Calculated properties

Ga4RhLa (Cmcm) by DFT (r2SCAN) => volume 19 Å³ per atom
Sc4P3Se (Cmmm) by DFT (r2SCAN) => volume 19 Å³ per atom
Cu4Rh (I4/m) by DFT (r2SCAN) => volume 12 Å³ per atom
BaCa(CO3)2 (P21/m) by DFT (r2SCAN) => volume 13 Å³ per atom; vs measured: volume = 13.32 Å³/atom (diffraction)
MoGdO4Cl (C2/m) by r²SCAN+U => volume 18 Å³ per atom
ZnBa3O4 (Pnma) by r²SCAN+rVV10 => volume 17 Å³ per atom
α-SnO by r²SCAN0 => volume 18 Å³ per atom; vs measured: volume = 17.48 Å³/atom (diffraction)
SrNb2O11P2 (R-3c) by hybrid DFT (HSE06) => volume 13 Å³ per atom